Computed values

MnCo$_3$Ni (R3m, no. 160), at 6 GPa by AM05 -> magnetic moment 0.73 μB/atom
CeCu2SiGe (I4mm), +1.6% biaxial strain in the (100) plane by GGA-PBEsol -> magnetic moment 0.07 μB/atom
Pb2FeCoO6 (Fm-3m) by GGA-PBE -> magnetic moment 0.48 μB/atom
CrO (chromium(II) oxide) (P4$_2$/mmc, no. 131), +1.6% biaxial strain in the (001) plane by r²SCAN -> magnetic moment 0.00 μB/atom
Li$_5$Mn$_2$Fe$_5$O$_{12}$ (C2, no. 5) by PBE+U -> magnetic moment 0.04 μB/atom
MnCr$_2$O$_4$ (manganese chromite) (I4$_1$md, no. 109), +3% biaxial strain in the (100) plane by WC -> magnetic moment 0.00 μB/atom [measured: MnCr2O4 (Fd-3m): saturation moment per atom 0.1714 μB (net low-temperature moment based on neutron diffraction)]
MgFe$_5$O$_8$ (Imm2, no. 44) by PBE+U -> magnetic moment 0.29 μB/atom
RbNiBr$_3$ (rubidium nickel tribromide) (P6$_3$/mmc, no. 194) by PBEsol+U -> magnetic moment 0.40 μB/atom
VS$_2$ (vanadium disulfide) (Pa$\bar{3}$, no. 205), +2% biaxial strain in the (001) plane by revPBE -> magnetic moment 0.51 μB/atom
TiSiCSn (R3m, no. 160) by GGA-PBE -> magnetic moment 0.09 μB/atom
Pt$_4$Mn$_3$Al (Im$\bar{3}$m, no. 229) by GGA-PBE (remark: not the ground state) -> magnetic moment 1.62 μB/atom
PbVCSn (P3m1, no. 156) by r²SCAN -> magnetic moment 0.63 μB/atom
GdLuO$_3$ (P3m1, no. 156), on the lattice of LaLuO3 by GGA-PBE -> magnetic moment 1.40 μB/atom
LaNd$_3$Zr$_4$O$_{14}$ (R$\bar{3}$m, no. 166) by GGA-PBEsol (remark: doubtful: the run may have ended in a false, metastable or unconverged electronic or spin state) -> magnetic moment 0.41 μB/atom
B2 MnZn, +1.6% biaxial strain in the (001) plane, other dimensions held by GGA-PBE -> magnetic moment 0.00 μB/atom
Mn3Fe3Si2 (P-6m2) by GGA-PBEsol -> magnetic moment 0.99 μB/atom
FePt$_2$Ni (P4/mmm, no. 123) by GGA-PBE -> magnetic moment 1.17 μB/atom
Ca$_2$RuNbO$_6$ (P4/mmm, no. 123), at 1.5 GPa by GGA-PBEsol -> magnetic moment 0.02 μB/atom
Bi$_2$FeAlO$_6$ (R3, no. 146), +3% biaxial strain in the (0001) plane by LDA (remark: not the ground state) -> magnetic moment 0.50 μB/atom
Ca3Mn2O7 (Cmc21), +3% uniaxial strain along [001], other dimensions held by r²SCAN -> magnetic moment 0.50 μB/atom
ZnMn2O4 (Imma), +1% biaxial strain in the (001) plane, other dimensions held by MS2 -> magnetic moment 0.29 μB/atom
CrVO3 (R32), +2% biaxial strain in the (0001) plane, other dimensions held by GGA-PBE -> magnetic moment 0.00 μB/atom
NiFe (P4/nmm, no. 129), +2% biaxial strain in the (110) plane, other dimensions held by GGA-PBE -> magnetic moment 1.63 μB/atom [measured: unstrained Fe0.5Ni0.5 (alloy, Fm-3m): saturation moment per atom 1.69 μB (experimental value quoted from Swartzendruber et al.)]
CoPt$_2$RuSi$_4$ (Pm, no. 6), at 6 GPa by r²SCAN -> magnetic moment 0.03 μB/atom
Ba$_2$CuMoSe$_6$ (I4/m, no. 87) by r2SCAN+rVV10 -> magnetic moment 0.15 μB/atom
LaTiTaNbO8 (P2) by GGA-PBEsol -> magnetic moment 0.08 μB/atom
cubic SRO (Pm$\bar{3}$m, no. 221) by GGA-PBEsol -> magnetic moment 0.32 μB/atom [measured: SrRuO3 (orthorhombic): saturation moment per atom 0.28 μB (low temperature)]
Co$_2$Pd (Cmcm, no. 63), spins ferromagnetic by r2SCAN+rVV10 -> magnetic moment 1.34 μB/atom
Cu2ZnSnO4 (P-3m1), +1.5% biaxial strain in the (0001) plane by GGA-PBEsol (remark: doubtful) -> magnetic moment 0.07 μB/atom
Sr$_3$CdIrO$_6$ (R$\bar{3}$c, no. 167) by r²SCAN -> magnetic moment 0.09 μB/atom
Mn2Co3Ni3 (P-4m2), +1% uniaxial strain along [001] by GGA-PBE (remark: doubtful) -> magnetic moment 1.29 μB/atom
RuCo$_8$Zn$_7$Sb$_8$ (Fm$\bar{3}$m, no. 225) by GGA-PBE -> magnetic moment 0.00 μB/atom